{"compound": "GaSiTa6", "space_group": "Pm-3, #200", "method": "PBEsol", "lowest optical phonon frequency at Γ (imaginary shown as negative) [1/cm]": -39.31}
{"compound": "As4Mo2TaW", "space_group": "Pmm2, #25", "method": "PET-MAD-S 1.6 (machine-learned potential)", "Voigt–Reuss–Hill shear modulus [GPa]": 115.2, "polycrystalline Young's modulus (Hill) [GPa]": 284.6, "isotropic Poisson ratio (VRH)": 0.235, "longitudinal sound velocity vl (polycrystalline) [km/s]": 5.550, "vt (polycrystal) [km/s]": 3.266, "ΘD (elastic) [K]": 423.6}
{"compound": "Mo3N4Nb", "space_group": "I4/mmm, #139", "method": "r2SCAN+SOC", "E_f [eV/atom]": -0.36}
{"compound": "AlC2MgTi4", "space_group": "P-6m2, #187", "system": "on the lattice of MgV4AlC2", "method": "PBEsol", "calculated electronic band gap [eV]": 0.00}
{"compound": "lutetium niobate (LuNbO4)", "space_group": "Cmcm, #63", "experiment": "LuNbO4 (C2/c): static permittivity = 17.4 (ceramic, microwave frequency (GHz))", "method": "r2SCAN+D3(BJ)", "static k value": 9.9}
{"compound": "KLuSe2", "space_group": "P-3m1", "system": "-1% biaxial strain in the (10-10) plane", "method": "r2SCAN", "lowest optical phonon frequency at Γ (imaginary shown as negative) [1/cm]": 84.18, "mean high-frequency relative permittivity": 5.004, "orientationally averaged refractive index in the long-wavelength limit": 2.237}
{"compound": "1T-tin(IV) sulfide", "system": "+0.8% uniaxial strain along [11-20]", "experiment": "SnS2 (P-3m1): thermal conductivity = 3.45 W/(m K) (nanostructure, 16 nm, in the basal plane, 295 K, microfabricated thermoelectric measurement platform)", "method": "r2SCAN+D3(BJ)", "lowest optical phonon frequency at Γ (imaginary shown as negative) [1/cm]": 204.6, "lattice thermal conductivity (κxx + κyy + κzz)/3 at 300 K [W/mK]": 11.19, "κph(300 K) perpendicular to the c axis [W/mK]": 15.71, "c-axis lattice thermal conductivity at 300 K [W/mK]": 2.166, "average lattice thermal conductivity of the isotopically pure crystal at 300 K [W/mK]": 11.43}
{"compound": "B2InN4Sc", "space_group": "I-42m, #121", "system": "on the lattice of InGaB2N4", "method": "r2SCAN", "static k value": 17.0}
{"compound": "GaTlF6", "space_group": "R-3", "method": "HSE06", "mean atomic volume [Å3/atom]": 14.4}
{"compound": "B2CTe", "space_group": "I-42d, #122", "method": "PET-OMAD-S (machine-learned potential)", "Voigt–Reuss–Hill shear modulus [GPa]": 138.5, "polycrystalline Young's modulus (Hill) [GPa]": 329.4, "elastic stiffness c11 [GPa]": 339.0, "elastic stiffness c12 [GPa]": 66.14, "elastic stiffness c13 [GPa]": 114.1, "elastic stiffness c33 [GPa]": 326.0}
{"compound": "Cl2CuK", "space_group": "R-3m, #166", "method": "B1WC", "calculated min. direct gap [eV]": 4.954}
{"compound": "Zn3S2Te", "space_group": "I-4m2", "system": "+1.2% biaxial strain in the (001) plane", "method": "PET-OMat-S (machine-learned potential)", "mean atomic volume [Å3/atom]": 23.3}
{"compound": "Nb2PtAl3", "space_group": "P63/mmc", "method": "PBEsol", "E_f [eV/atom]": -0.69}
{"compound": "Al5AsSb4", "space_group": "Imm2, #44", "method": "HSE06", "calculated electronic band gap [eV]": 1.59}
{"compound": "FePt5", "space_group": "Cmmm, #65", "method": "PET-OMat-S (machine-learned potential)", "compression modulus [GPa]": 175}
{"compound": "Br4Cu2KLi", "space_group": "I222, #23", "system": "+1% uniaxial strain along [010]", "method": "PBEsol", "lowest optical phonon frequency at Γ (imaginary shown as negative) [1/cm]": 27.61}